DFT results

## tetragonal LaIr2B2C [I4/mmm]
HSE06 results
atomic volume: 13.0 Å³ per atom

## tetragonal NiPtCu8 [P4/m], (001) in-plane biaxial strain of -0.8%
EAM (force field) results
atomic volume: 11.5 Å³ per atom

## Hf2ZrNbN4 [P-6m2]
PET-MAD-S 1.6 (machine-learned potential) results
atomic volume: 11.4 Å³ per atom

## tetragonal In3BN2P2 [P-4m2], (001) in-plane biaxial strain of +0.75%
r2SCAN results
atomic volume: 16.9 Å³ per atom

## VTi3C2Si2 [Pmm2]
SOGGA results
atomic volume: 12.8 Å³ per atom

## hexagonal KHBr2 [P6_3/mmc]
PBEsol results
atomic volume: 35.8 Å³ per atom

## cubic ScFe [Pm-3m]
HISS results
atomic volume: 18.1 Å³ per atom

## rhombohedral Sr2TlInBr6 [R3]
vdW-DF-cx results
atomic volume: 37.8 Å³ per atom

## CuInSe2 [P-4m2], +1.5% biaxial strain in the (001) plane
PBEsol results
atomic volume: 24.4 Å³ per atom
observed: unstrained CuInSe2 (I-42d): volume = 24.24 Å³/atom (diffraction)

## cubic ScPtAs [F-43m]
PBEsol results
atomic volume: 18.9 Å³ per atom

## RhPtSi [F-43m]
revTPSS results
atomic volume: 14.7 Å³ per atom

## rhombohedral Ba2OS [R-3m]
LAK results
atomic volume: 27.4 Å³ per atom

## rhombohedral BaSc2HfO6 [R3]
SevenNet-0 (machine-learned potential) results
atomic volume: 13.7 Å³ per atom

## K2CdSnS4 [I-42m], +1.5% biaxial strain in the (110) plane
PBEsol results
atomic volume: 25.3 Å³ per atom

## rhombohedral Au3NbSe3Te [R3m]
PBEsol results
atomic volume: 27.5 Å³ per atom

## cubic HfAuCuIn [F-43m]
WC results
atomic volume: 17.5 Å³ per atom

## rhombohedral Pd3InSnBi [R3]
HSE06 results
atomic volume: 20.6 Å³ per atom

## Heusler Pd2InMg
LDA results
atomic volume: 15.8 Å³ per atom

## CuPt-ordered InGaP2 [R3m]
PBEsol results
atomic volume: 22.7 Å³ per atom

## monoclinic In2O3 [C2/m]
LDA results
atomic volume: 13.0 Å³ per atom
observed: In2O3 (R-3c): volume = 12.61 Å³/atom (diffraction)

## cubic Cs2TaBiO6 [Fm-3m]
r2SCAN results
atomic volume: 15.0 Å³ per atom

## B2 TiCo
EAM (force field) results
atomic volume: 14.2 Å³ per atom

## monoclinic Na5CuO4 [C2/m]
r2SCAN results
atomic volume: 13.7 Å³ per atom

## tetragonal MgZnGe2As4 [I-4]
HSE06 results
atomic volume: 23.8 Å³ per atom